First-principles data

compound & symmetry & method & remark & formation energy [eV atom⁻¹] & experiment \\
\hline
CsLuTe2 (cesium lutetium telluride) & R-3m, rhombohedral & PET-OMAD-S+D3(BJ) (machine-learned potential) & - & -1.18 & - \\
Nb2VC3 (niobium vanadium carbide) & P-3m1, trigonal & PET-OMAD-S (machine-learned potential) & - & -0.56 & - \\
Ru2IrSi3 (ruthenium iridium silicide) & P4/mmm, tetragonal & HSE06 & doubtful: it includes the strain energy of another functional's geometry & -0.66 & - \\
intermetallic WTaPd4 & P4/mmm, tetragonal & PET-OMAD-S (machine-learned potential) & - & -0.22 & - \\
Ta4NiCo & I422 & PBEsol & - & -0.26 & - \\
TiNbTa4C6 & C2/m & PET-OMAD-S (machine-learned potential) & - & -0.76 & - \\
Ca2PdZnP2 (calcium palladium zinc phosphide) & P-6m2, hexagonal & HSE06 & doubtful: it includes the strain energy of another functional's geometry & -0.96 & - \\
intermetallic Rh3NiGa2 & Cmmm, orthorhombic & PBEsol & - & -0.47 & - \\
Ba3OTe2 & P-3m1, trigonal & PBEsol & - & -1.90 & - \\
SrPbO3 (strontium plumbate) & R-3, rhombohedral & r2SCAN+rVV10 & - & -1.97 & SrPbO3 (Pnma): formation enthalpy -1.968 eV/atom (powder, 298.15 K, isoperibol solution calorimetry in 6M HCl) \\
TaWSi2C4 & P3m1, trigonal & revTPSS & - & 0.10 & - \\
ordered Ga0.25Al0.75P0.25As0.75 & R3m, rhombohedral & TPSS & doubtful: it includes the strain energy of another functional's geometry & -0.47 & - \\